According to PET-OMat-S (machine-learned potential), an I_Se center (site 1 of 2) in Cd3Hg3Se2Te4 (space group P1) (on 1 of 4 sublattice sites) has a ΔE_sub of 0.1 eV.
According to r2SCAN, CaCu5-type YNi5 has an electronic density of states near the Fermi level (within about 0.4 eV) of 0.875 states/eV per atom, a spin polarization near the Fermi level of -47.51 % and a maximum spin magnetic moment on a single atom of 0.453 μ_B.
At the HSE06 level, a (001) film of ZrO2 (about 8 Å thick, with S for the outermost O) shows a theoretical E_g (direct) of 2.745 eV.
According to PET-OMAD-S (machine-learned potential), Pd3PtSiGe3 (space group Imm2) has a mean atomic volume of 15 Å³/atom.
According to WC, the (001) surface of B20 CoSi (space group P213) (6.6 Å film) has a work function Φ of 4.5 eV. Measurements on CoSi (P213) find a work function of 4.87 eV (polycrystal).
At the LDA level, an atomically thin sheet of cobalt dichloride (space group P-3m1) (2-layer) shows a work function Φ of 6.2 eV.
At the r2SCAN level, a sheet of 2H-SnS2 (space group P-3m1) (1 layer) shows an ionization potential of 7.1 eV. In the lab, SnS2 (P-3m1) shows an ionisation energy of 6.44 eV (single crystal, 300 K, slight surface contamination, possible band bending, XPS).
At the LDA level, the zinc-blende indium(III) antimonide(110) surface (thickness t = 4.6 Å) shows a conduction band minimum below the vacuum level of 4.0 eV. Experimentally, it has an electron affinity of 4.59 eV (single crystal, (110) face, photoelectric threshold minus gap).
At the PBE level, the MoCrAl(110) surface (space group I4mm) (thickness t = 10.8 Å) (remark: doubtful) shows a work function Φ of 4.9 eV.
At the LDA level, nickel disilicide (space group Fm-3m) shows an electronic density of states near the Fermi level (within about 0.2 eV) of 0.305 states/eV per atom and a mean magnitude of the group velocity on the Fermi surface of 6.975 10⁵ m/s.
According to PET-MAD-S 1.6 (machine-learned potential), Pd4Sb4TeSe3 (space group R3) has a mean atomic volume of 22 Å³/atom.
At the HSE06+D3(BJ) level, a neutral V_O center (next to 1 Al and 3 Ga) in GaAlO3 (space group Cm) (30 atoms/cell) shows a theoretical maximum gap around the Fermi energy of 3.924 eV and a theoretical gap between the highest occupied and lowest unoccupied levels of 3.924 eV. Experimentally, GaAlO3 (alloy, R-3c) has a band gap of 6.45 eV (film, XPS energy-loss onset).
According to PBE, the (11-20) surface of Ni2PAs (space group P-6m2) (5.2 Å film) (remark: doubtful: it includes the strain energy of another functional's geometry) has a specific surface energy of 1.0 J/m².
According to PET-OMAD-S (machine-learned potential), a Li_Ag center (site 4 of 4) in Ag9In2Sn (space group P2/m) (on 1 of 18 sublattice sites) has a ΔE_sub of -0.8 eV.
At the rSCAN level, the (110) surface of TaAs (space group I41md) (4.9 Å film) shows a work function Φ of 4.7 eV.
At the PBE level, As substituting for P in MgCdPI (space group P3m1) (under -1% of biaxial strain in the (0001) plane (on the ordered crystal's own axes), 1 in 9) shows a ΔE_sub of 0.1 eV.